{"formula": "BrIn", "sg": "No. 63", "case": "uniaxially strained by -1% along [100]", "xc": "GW (G0W0 from PBE)", "computed band gap [eV]": 1.93, "observed": "unstrained BrIn (Cmcm): band gap 2.13 eV (single crystal, 2 K, wavelength-modulated absorption)"}
{"formula": "C4V3W", "sg": "No. 221", "xc": "rSCAN", "computed band gap [eV]": 0.00}
{"formula": "BaInCoO4", "sg": "P212121", "xc": "PBE+U", "net moment [μB per atom]": 0.00}
{"formula": "Ca7La", "sg": "No. 187", "case": "(0001) biaxial strain, ε_∥ = -3%, ε_⊥ = 0", "xc": "r2SCAN", "density of states within about 0.2 eV of the Fermi level [states/eV per atom]": 1.354, "energy relative to the unstrained cell [meV/atom]": 12.65, "mean in-plane stress, positive in tension [GPa]": -1.631}
{"formula": "Co7Ge3Si3Ti4", "sg": "No. 160", "case": "at 2 GPa", "xc": "LAK", "density of states within about 0.4 eV of the Fermi level [states/eV per atom]": 0.735}
{"formula": "MnTe", "sg": "No. 63", "xc": "PBEsol", "lattice constant a [Å]": 3.887, "lattice constant b [Å]": 7.391, "lattice constant c [Å]": 5.760, "density [g/cm³]": 7.326, "mean distance to the nearest neighbour [Å]": 2.730, "shortest distance from Te to its first shell of neighbours [Å]": 2.730, "observed": "MnTe (hexagonal, P63/mmc): density 6 g/cm³ (298 K)"}
{"formula": "AsLi2NbO6", "sg": "No. 146", "xc": "SevenNet-0 (machine-learned potential)", "volume [Å³ per atom]": 10.9}
{"formula": "CSi", "sg": "No. 187", "case": "(0001) biaxial strain, ε_∥ = +3.6%, ε_⊥ = 0", "xc": "LDA", "lowest optical phonon at the zone centre (negative if imaginary) [cm⁻¹]": 65.77}
{"formula": "rhombohedral KNbO3", "sg": "R3m", "case": "-2% uniaxial strain along [11-20]", "xc": "PBEsol", "mean electron mass [electron masses]": 0.47}
{"formula": "O6Sn2TaTi", "sg": "No. 25", "case": "(001) biaxial strain, ε = +1%", "xc": "SevenNet-l3i5 (machine-learned potential)", "volume [Å³ per atom]": 13.5}
{"formula": "CsCl-type RuTi", "case": "uniaxially strained by +3% along [001]", "xc": "r2SCAN", "computed band gap [eV]": 0.00, "observed": "unstrained RuTi (B2, Pm-3m): band gap 0 eV (a metal, no gap)"}
{"formula": "ordered PtS0.5Se1.5", "sg": "No. 8", "case": "(100) biaxial strain, ε = -1.6%", "xc": "PBE+D3(BJ)", "computed band gap [eV]": 0.00}
{"formula": "GeSb2Te4", "case": "2D form", "xc": "PBE0@PBE", "electron affinity [eV]": 3.67}
{"formula": "Ba2O9SrTi3", "sg": "No. 38", "xc": "PBE", "computed band gap [eV]": 2.07}
{"formula": "EuIrP", "sg": "No. 198", "xc": "PBE+U", "lattice constant a [Å]": 6.336, "observed": "a = 6.272 Å (single crystal, single-crystal X-ray diffraction)"}
{"formula": "CoCu5Ni4", "sg": "No. 187", "case": "(0001) biaxial strain, ε = -1.5%", "xc": "PBEsol", "lattice constant a [Å]": 2.429, "lattice constant c [Å]": 20.74, "density [g/cm³]": 9.583, "mean distance to the nearest neighbour [Å]": 2.429, "shortest distance from Cu to its first shell of neighbours [Å]": 2.429, "longest distance from Cu to its first shell of neighbours [Å]": 2.523}
{"formula": "NiPdPtRu3", "sg": "No. 25", "case": "(001) biaxial strain, ε_∥ = +2%, ε_⊥ = 0", "xc": "PBE", "mean distance to the nearest neighbour [Å]": 2.575, "shortest distance from Pd to its first shell of neighbours [Å]": 2.611, "longest distance from Pd to its first shell of neighbours [Å]": 2.784}
{"formula": "CaHoPd2", "sg": "Fm-3m", "case": "-1.5% biaxial strain in the (001) plane", "xc": "PBE", "remark": "not the ground state", "mean Fermi velocity [10⁵ m/s]": 0.396, "spin polarisation near the Fermi level [%]": -95.35, "largest spin moment on one atom [μB]": 3.598}
{"formula": "Cl6Cs2PbSn", "sg": "No. 123", "xc": "PBEsol", "lowest optical phonon at the zone centre (negative if imaginary) [cm⁻¹]": -30.30}
{"formula": "BaO6SrTi2", "sg": "No. 99", "case": "(110) biaxial strain, ε = -2%", "xc": "PBEsol", "strain normal to the (110) plane [%]": 1.214}
{"formula": "PbS4Si", "sg": "No. 115", "xc": "PBE+D3(BJ)", "bulk modulus [GPa]": 30}
{"formula": "ordered Cd0.5Zn0.5O", "sg": "No. 156", "case": "(0001) biaxial strain, ε = +4.5%", "xc": "PBE", "strain normal to the (0001) plane [%]": -4.594}
{"formula": "TiO2", "sg": "P3121", "case": "+1.6% uniaxial strain along [1-100], other dimensions held", "xc": "HSEsol", "computed band gap [eV]": 4.88, "observed": "unstrained TiO2 (phase not stated): band gap 3.2 eV (pure)"}
{"formula": "CHf2NZr", "sg": "No. 160", "case": "(0001) biaxial strain, ε = -0.5%", "xc": "r2SCAN", "density of states within about 0.2 eV of the Fermi level [states/eV per atom]": 0.677, "energy relative to the unstrained cell [meV/atom]": 1.034, "mean in-plane stress, positive in tension [GPa]": -2.123}
{"formula": "AlCuTi2", "sg": "No. 47", "xc": "WC", "density of states within about 0.2 eV of the Fermi level [states/eV per atom]": 1.016}
{"formula": "CoNiF4", "sg": "Cmmm", "xc": "PBE", "remark": "doubtful: the run may have ended in a false, metastable or unconverged electronic or spin state", "energy of formation [eV per atom]": -1.70}
{"formula": "MoS3SeTa", "sg": "No. 156", "case": "uniaxially strained by +1% along [1-100]", "xc": "LDA", "density of states within about 0.2 eV of the Fermi level [states/eV per atom]": 0.437, "energy relative to the unstrained cell [meV/atom]": 1.041, "uniaxial stress, positive in tension [GPa]": 1.858}
{"formula": "Ni2VCr3O8", "sg": "Cm", "xc": "PBE+U", "energy of formation [eV per atom]": -2.07}
{"formula": "Bi4SSe2Te3", "sg": "No. 6", "case": "uniaxially strained by -3% along [001]", "xc": "PBE+D3(BJ)", "volume [Å³ per atom]": 30.0}
{"formula": "Br2SSi", "sg": "No. 12", "xc": "rVV10", "density [g/cm³]": 3.439, "mean distance to the nearest neighbour [Å]": 2.279, "lattice constant a [Å]": 14.74, "lattice constant b [Å]": 3.327, "lattice constant c [Å]": 9.804, "β of the conventional cell [°]": 117.9, "observed": "Br2SSi (phase not stated): density 2.945 g/cm³ (orthorhombic, X-ray density)"}
{"formula": "Ge5Sn2Te7", "sg": "No. 12", "xc": "PBEsol", "energy of formation [eV per atom]": -0.14}
{"formula": "FeSi-type AlPt", "xc": "PET-OMAD-S (machine-learned potential)", "volume [Å³ per atom]": 14.4}